BaCa6O(PO4)4 [R-3m], (01-12) surface, ending in half a plane of BaO over 2 O / r²SCAN / outward relaxation of surface Ba atoms relative to the slab center -0.43 angstrom / outward relaxation of surface O atoms relative to the slab center -0.57 angstrom
Sc5GeS4 [No. 87] / r²SCAN / nearest-neighbour bond length d(Sc–Ge) 2.63 angstrom / nearest-neighbour bond length d(Sc–S) 2.63 angstrom
CoTa2Se6 [No. 2] / r2SCAN+rVV10 / total DOS at the Fermi energy calculated with SOC 0.18 per eV per atom
Ca2Bi2Se5 [No. 164], Er at the Ca position, in the growth limit that most favours this defect / r2SCAN+rVV10 with HSE06 band edges / formation energy (EF = Eg/2) -0.07 eV
InAlN2(110) [No. 26], outermost layer InAlN2, subsurface InAlN2, from the bulk band edges / HSE / electron affinity (EA) 3.4 eV
Hf2RuPdBi2 [No. 122], O at the Bi position / r2SCAN with HSE06 band edges / number of unpaired electrons in the -1 charge state 0.00 / number of unpaired electrons in the -2 charge state 1
In2O3, Sb migration by the interstitial mechanism, bixbyite, charge +5 / RPA+ on HSE06's orbitals (remark: In r2SCAN a form with the displaced host atom further from the guest, or the host further rearranged, lies up to 1.4 eV below the lowest compact form; r2SCAN's value in the smaller cell, where this and the later corrections are taken, differs from the larger cell's by 0.22 eV; this method missed its lab check) / energy barrier for migration in three dimensions 1.70 eV
DyP5(10-1) [No. 11], outermost layer P, subsurface DyP2 / r²SCAN (remark: 4f levels left out) / scalar surface stress ½ Tr f (positive if tensile) 1.1 N/m
Dy2O3 [No. 206], neutral O vacancy defect, O-rich chemical potentials / r²SCAN / defect formation enthalpy ΔHf 7.1 eV
Cu2Cd0.6Zn0.4GeTe4 [I-42m], random alloy / HSE / computed energy gap including spin-orbit interaction 0.41 eV / computed direct band gap 0.65 eV / computed band-gap bowing 0.04 eV
cubic Y2O3 [No. 206], Si at the Y position next to an Y vacancy defect / HSE (remark: the host may rearrange around Si_Y–v_Y(0)) / metastable trap level Et − Ev (0/1−) 1.92 eV / metastable trap depth Ec − Et (0/1−) 3.74 eV
BaAsSe3 [P21/c], P on Se's site, site 4e at 0.36 0.5 0.27, in the growth that favours it most / r2SCAN+rVV10 with HSE06 band edges / formation energy (EF = Eg/2) 2.33 eV
CdAl4Sb4S [No. 160], S on the Sb site, Wyckoff position 3a (0, 0, 0.95) / r2SCAN+rVV10 with HSE06 band edges (remark: further charges may be stable) / number of unpaired electrons in the +1 charge state 0.00 / number of unpaired electrons in the 0 charge state 1
Sc2W3O12 [Pbcn], interstitial Sc / r2SCAN with HSE06 band edges (remark: further charges may be stable) / full width at half maximum of the emission band at 300 K for hole capture at charge +2 0.81 eV
hexagonal La2O3 [P-3m1], Y on La's site next to a vacancy of La / HSE / E_bind ((Y_{La}-Vac_{La})³⁻ formed from Y_{La}⁰ + Vac_{La}³⁻, isolated defects minus complex) 0.04 eV
MnTe2 [No. 166] / r2SCAN+rVV10 / single-layer work function Φ 4.86 eV / single-layer total magnetization 3.08 μB per formula unit / layer thickness z_max − z_min from atomic coordinates 3.15 angstrom / layer strain upon isolation from the bulk -4.0 % / d_interlayer (bulk) 6.43 angstrom / nearest atom-pair distance across the interlayer gap 3.36 angstrom
2-MnP4, Ge at the P position, 2i site at (0.4, 0.3, 0.96) / r2SCAN with HSE06 band edges / trap level Et − Ev (0/1−) 0.03 eV / trap depth Ec − Et (0/1−) 1.50 eV
NiAs-type CrTe / r²SCAN / V/N 24 Å3/atom; vs experiment: volume 21.31 Å³/atom (diffraction)
Gd2GeO5(100) [No. 62], outermost layer Ge, subsurface O, a half-occupied layer of O, a half-occupied layer of O and Gd / r²SCAN / local moment on the gadolinium atoms nearest the surface 6.81 Bohr magnetons
Na2PtSe2 [No. 36], Pt on the Na site, 4a (0, 0.06, 0), allowed μi giving the lowest defect ΔHf / r2SCAN with HSE06 band edges / charge-state +3 formation energy (EF at the VB maximum) 1.25 eV / charge-state +2 formation energy (EF at the VB maximum) 1.15 eV / charge-state +1 formation energy (EF at the VB maximum) 0.70 eV / charge-state 0 formation energy (EF at the VB maximum) 1.30 eV / charge-state -1 formation energy (EF at the VB maximum) 2.53 eV
SnB2O3F2 [No. 157], Sn vacancy defect / DD-RSH-CAM (remark: further charges may be stable) / trap level Et − Ev (1−/2−) 0.99 eV / trap depth Ec − Et (1−/2−) 6.19 eV
Mn3GeC [I4/mcm], (101) surface, ending in half a plane of C over Mn / r²SCAN / E_vac − EF 4.5 eV
WMoFeB2(001) [No. 44], outermost layer FeB2, subsurface Mo and, on the other side, outermost layer W, subsurface Mo / r²SCAN / averaged surface energy E_surf 3.53 J/m² / mean tensile surface stress τ (in-plane average) 2.9 N/m
theta-CuAl2(101), outermost layer Al, subsurface Cu / r²SCAN / surface energy σ 1.2 J/m²